Compound	Space group	Method	Calculated VBM–CBM gap [eV]	measured
Li4OCl2	I4/mmm	DFT-HSE06	6.7	-
BeIn15As15Se	R3m	HSEsol	0.5	-
Y3MnSi5 (yttrium manganese silicide)	P-62m	DFT-r2SCAN	0.0	-
Ac2GaAlO6	P4/mmm	DFT-HSE06	5.5	-
Ga2ZrO5 (gallium zirconium oxide)	Cmcm	DFT-HSE06	5.3	-
Rb7LiHf22Te48 (rubidium lithium hafnium telluride)	P1	DFT-HSE06	0.6	-
Sr4Ca2CuNi4O15	C2	DFT-HSE06	0.1	-
SrB4O7	C2	DFT-HSE06	9.1	SrB4O7 (orthorhombic Pmn21): optical gap = 10.33 eV (optical absorption edge)
ilmenite-type ZnGeO3	R-3	DD-r²SCANH with spin-orbit coupling	5.6	-
Ca2Ge7O16	P-4b2	G0W0 with spin-orbit coupling	6.0	optical gap = 5.5 eV (powder, diffuse reflectance)
Mg4Sc5In3S16 (magnesium scandium indium sulfide)	P2	an optimally tuned hybrid with spin-orbit coupling	3.5	-
MgZn2Be2Te5 (magnesium zinc beryllium telluride)	C2	G0W0 with spin-orbit coupling	3.1	-
Gd17BiO27 (gadolinium bismuth oxide)	P3	DFT-HSE06	4.3	-
CaP2O6N2H6	P-3	DFT-HSE06	7.4	-
CaMg3Ni2H8 (calcium magnesium nickel hydride)	P2_1	DFT-HSE06	2.3	-
ZrSn2O6 (zirconium tin oxide)	P-31m	DFT-HSE06	5.1	-
KAs3O6	P2_1	HSEsol	4.8	-
ScMoCo2SiAs	Pmn2_1	r²SCAN+rVV10	0.0	-
Zn2H2O	I-4m2	QSGW	5.6	-
LaAc4Mg2AlSi2N10	P2_1/m	DFT-HSE06	1.8	-
MgFeGe2O6	C2/c	r²SCAN+U	1.3	-
Ga3IO8	P2	G0W0 with spin-orbit coupling	2.6	-
BaSrLaAlS5	Ima2	DFT-HSE06	3.1	-
Lu2HfS5 (lutetium hafnium sulfide)	P-1	an optimally tuned hybrid with spin-orbit coupling	3.1	-